{"compound": "V3P2Se3", "space_group": "P-62m", "method": "PBEsol", "atomic volume [Å³ per atom]": 15.7}
{"compound": "PbZnSeTe", "space_group": "P3m1", "method": "PET-OMAD-S (machine-learned potential)", "atomic volume [Å³ per atom]": 31.6}
{"compound": "Ga2NP", "space_group": "P3m1", "system": "+1.5% uniaxial strain along [11-20]", "method": "PET-OMat-S (machine-learned potential)", "atomic volume [Å³ per atom]": 16.2}
{"compound": "Ba2Mn2Sb3Bi", "space_group": "Immm", "system": "-1.5% biaxial strain in the (001) plane", "method": "PET-OMat-S (machine-learned potential)", "atomic volume [Å³ per atom]": 30.9}
{"compound": "ordered Cd0.5Mg0.5Te", "space_group": "P4/mmm", "method": "PBEsol", "atomic volume [Å³ per atom]": 26.6}
{"compound": "HfNb2Mo3N6", "space_group": "P3m1", "system": "+1.5% uniaxial strain parallel to [1-100]", "method": "PET-MAD-S 1.6 (machine-learned potential)", "atomic volume [Å³ per atom]": 10.7}
{"compound": "CsNaGeAs2", "space_group": "Ima2", "method": "PBE", "atomic volume [Å³ per atom]": 35.8}
{"compound": "SiGe", "space_group": "Cm", "system": "+1.2% uniaxial strain along [010]", "method": "PBEsol", "atomic volume [Å³ per atom]": 21.6}
{"compound": "ordered Sn0.5Ge0.5", "space_group": "Pmna", "method": "r2SCAN", "atomic volume [Å³ per atom]": 28.7}
{"compound": "CdHg3Zn2O6", "space_group": "P3m1", "system": "at 12 GPa", "method": "PET-MAD-S 1.6 (machine-learned potential)", "atomic volume [Å³ per atom]": 13.6}
{"compound": "α-pentatantalum trisilicide", "space_group": "I4/mcm", "system": "initial space group I4/mcm", "method": "MACE-MPA-0 (machine-learned potential)", "atomic volume [Å³ per atom]": 15.8, "measured": "volume = 15.44 Å³/atom (diffraction)"}
{"compound": "LaTiAl2O6", "space_group": "P-3m1", "method": "MACE-MPA-0 (machine-learned potential)", "atomic volume [Å³ per atom]": 11.7}